Within r2SCAN+U, Li2MnAsO6 [C2] is found to have a ΔHf of -1.71 eV atom⁻¹.

silver hexaselenohypodiphosphate [P212121] was studied in r²SCAN, where its atomic volume equals 23.1 Å3/atom. Experimentally, Ag2PSe3 (P212121) has a volume of 22.54 Å³/atom (diffraction).

Within r2SCAN+rVV10 shifted to the HSE06 gap, TlCu(CO3)(OH) [P63/m] is found to have a refractive index perpendicular to the c axis at 589 nm of 1.84 and an index of refraction along c at a wavelength of 589 nm of 1.91.

Within r²SCAN, Ca2ZnAs2 [Cmc21] is found to have a CBM effective mass of 0.35 m₀.

BaPdPtBi2 [P21/m] was studied in r2SCAN+rVV10, where its volume-normalised absorption cross-section of a small spherical particle in water over 400–700 nm equals 22 μm²/μm³ and its volume-normalised absorption cross-section of a small spherical particle in water over 700–1350 nm equals 7.6 μm²/μm³.

Within r2SCAN+rVV10, HgCsN [C2/m] is found to have an avg. Bader vol. (Cs) of 41.0 Å³, an avg. Bader vol. (Hg) of 37.8 Å³ and an avg. Bader vol. (N) of 20.1 Å³.

Within r²SCAN, NbTi2HfC4 [P2/m] is found to have a CIELAB lightness L* of 72, a color coordinate a* of -2, a CIELAB b* of -1 and a chroma in the CIE L*a*b* colour space of 2.

Ti4V2O9 [Cc] was studied in r2SCAN+U, where its single-crystal elastic constant C11 equals 305 GPa, its single-crystal elastic constant C12 equals 144 GPa, its single-crystal elastic constant C13 equals 150 GPa, its single-crystal elastic constant C22 equals 309 GPa, its single-crystal elastic constant C23 equals 150 GPa and its single-crystal elastic constant C33 equals 278 GPa.

Within r2SCAN+rVV10 shifted to the HSE06 gap, Hg2CaCs3Cl9 [P-3m1] is found to have a calculated offset of the absorption onset above the band gap of 0.23 eV, a photon energy at which the direct absorption coefficient reaches 10 μm⁻¹ of 3.85 eV, a direct optical absorption coefficient α at λ = 589 nm of 0.00 per μm and an ideal solar cell efficiency for a 0.5 μm thick absorber with direct absorption only of 8.9 %.

C32H30Cu2N6O6 [P-1] was studied in r2SCAN+rVV10, where its Vzz at the Cu nucleus equals -1.95 ×10²¹ V/m², its copper electric field gradient (EFG) asymmetry parameter equals 0.90, its Cu quadrupolar coupling constant CQ (absolute value) equals 10.4 MHz and its highest nuclear quadrupole resonance frequency of copper equals 5.83 MHz.

Within r²SCAN, In3RhY3Ge2 [P-62m] is found to have a single-crystal elastic constant C11 of 155 GPa, a single-crystal elastic constant C12 of 51.7 GPa, a single-crystal elastic constant C13 of 60.1 GPa, a single-crystal elastic constant C33 of 158 GPa and a single-crystal elastic constant C44 of 74.8 GPa.

SnBeK2F6 [P1] was studied in r²SCAN, where its closest Be–F contact distance equals 1.52 Å, its closest Sn–F contact distance equals 2.01 Å and its closest K–F contact distance equals 2.56 Å.

Within r²SCAN, Ba6Ca6MgC13O39 [R3] is found to have an energy above the hull (EAH) of 2 meV atom⁻¹, a cohesive energy per atom of 6.06 eV atom⁻¹ and a density of 3.71 g/cm³. In experiments on Ba6Ca6MgC13O39 (benstonite, R-3), the density is 3.695 g/cm³ (calculated from X-ray cell).

Within r²SCAN, CuIr4Y2Si3 [P-4m2] is found to have an atomic volume of 16.6 Å3/atom.

Within r²SCAN, InPd5Sr12 [Immm] is found to have a ρλ figure of merit along the worst transport axis of 41.4 ×10⁻¹⁶ Ω m² and a current spin polarization of -1 %.

Within r²SCAN, rubidium calcium carbonate fluoride [P-62m] is found to have a Vzz at the Rb nucleus of 2.60 ×10²¹ V/m², a rubidium electric field gradient (EFG) asymmetry parameter of 0.80, a Rb quadrupolar coupling constant CQ (absolute value) of 8.40 MHz, a highest nuclear quadrupole resonance frequency of rubidium of 4.63 MHz, a Vzz at the Ca nucleus of -1.86 ×10²¹ V/m² and a calcium electric field gradient (EFG) asymmetry parameter of 0.38.

C8H10N8O2 [P21/c] was studied in HSE06, where its calculated lowest direct bandgap equals 3.87 eV and its calculated band gap including spin-orbit coupling equals 3.87 eV.

YErLi2Se4 [P2/m] was studied in HSE06 (remark: 4f levels left out), where its calculated bandgap energy equals 2.40 eV.

Within r2SCAN+rVV10, SnAlSr2Se5 [Cmc21] is found to have a closest Al–Se contact distance of 2.34 Å, a closest Sn–Se contact distance of 2.66 Å and a closest Sr–Se contact distance of 3.10 Å.

ZnBi2Cs2S5 [Pnma] was studied in r2SCAN+rVV10, where its avg. Bader charge (Cs) equals 0.81 e, its avg. Bader charge (Bi) equals 1.37 e, its avg. Bader charge (Zn) equals 0.90 e and its avg. Bader charge (S) equals -1.05 e.

Within r2SCAN+U, Ti2Ce2SiO9 [C2/m] is found to have an avg. Bader charge (Ce) of 2.23 e, an avg. Bader charge (Ti) of 2.38 e, an avg. Bader charge (Si) of 3.31 e and an avg. Bader charge (O) of -1.39 e.

Within r2SCAN+rVV10, As2OS2 [P1] is found to have an As 4s PDOS per atom integrated over occupied states of 1.7, a DOS-weighted average of E − E_VBM over occupied As 4s states of -9.47 eV, an As 4p PDOS per atom integrated over occupied states of 2.1, a DOS-weighted average of E − E_VBM over occupied As 4p states of -3.98 eV, an O 2p PDOS per atom integrated over occupied states of 4.8 and a DOS-weighted average of E − E_VBM over occupied O 2p states of -4.48 eV.

Ni2Sc6N [P21/c] was studied in r²SCAN, where its avg. Bader charge (Sc) equals 1.36 e, its avg. Bader charge (Ni) equals -2.76 e and its avg. Bader charge (N) equals -2.01 e.

Ga6IrRuBa2 [Fm-3m] was studied in r²SCAN, where its Ba 5p PDOS per atom integrated over occupied states equals 5.9, its mean energy of the filled barium 5p states measured from the Fermi level equals -14.09 eV, its Ru 4d PDOS per atom integrated over occupied states equals 7.5, its mean energy of the filled ruthenium 4d states measured from the Fermi level equals -3.20 eV, its Ir 5d PDOS per atom integrated over occupied states equals 8.0 and its mean energy of the filled iridium 5d states measured from the Fermi level equals -3.92 eV.

MnIn2I8 [C2/m] was studied in r2SCAN+U+rVV10 shifted to the HSE06 gap, where its refractive index along the b axis at 589 nm equals 2.18, its 589 nm refractive index along an indicatrix axis inclined at 34° to a equals 2.29 and its principal refractive index at 589 nm (axis inclined 33° to c) equals 2.32.

Ta2Sr4O9 [Pbcn] was studied in r²SCAN, where its energy above the hull (EAH) equals 83 meV atom⁻¹, its cohesive energy per atom equals 6.44 eV atom⁻¹, its density equals 6.19 g/cm³ and its E_form (SOC) equals -3.191 eV atom⁻¹.

Within r2SCAN with spin–orbit coupling, Bi4Sr8H2O [I4/mmm] is found to have a hole-band spin splitting of 0.00 meV, a valence-band spin-splitting coefficient α of 0.00 eV Å, a spin-orbit-induced spin splitting in the conduction band of 0.00 meV and a linear spin-splitting coefficient of the conduction band of 0.00 eV Å.

Within r2SCAN+U, IrCr2FeO8 [Cmmm] is found to have an imaginary part of the interband dielectric function at 0.5 eV of 28, an imaginary part of the interband dielectric function at 0.75 eV of 15, an imaginary part of the interband dielectric function at 1 eV of 11, an imaginary part of the interband dielectric function at 1.25 eV of 8.3, an imaginary part of the interband dielectric function at 1.5 eV of 6.0 and an imaginary part of the interband dielectric function at 2 eV of 4.4.

Within r²SCAN, Rh2IrPt2 [Immm] is found to have a real part of the dielectric function at 633 nm of -32 and an imaginary relative permittivity (2nk) at 633 nm of 29.

Within r2SCAN+rVV10, YRbFr2Cl6 [Fm-3m] is found to have a Vzz at the Fr nucleus of 0.00 ×10²¹ V/m², a Vzz at the Rb nucleus of 0.00 ×10²¹ V/m², a Vzz at the Y nucleus of 0.00 ×10²¹ V/m², a Vzz at the Cl nucleus of 1.94 ×10²¹ V/m², a chlorine electric field gradient (EFG) asymmetry parameter of 0.00 and a Cl quadrupolar coupling constant CQ (absolute value) of 3.83 MHz.

Rh3SiB [P21/m] was studied in r²SCAN, where its closest Rh–B contact distance equals 2.04 Å and its closest Rh–Si contact distance equals 2.37 Å.

UTl2F6 [Immm] was studied in r2SCAN+U, where its Vzz at the Tl nucleus equals -3.45 ×10²¹ V/m² and its thallium electric field gradient (EFG) asymmetry parameter equals 0.91.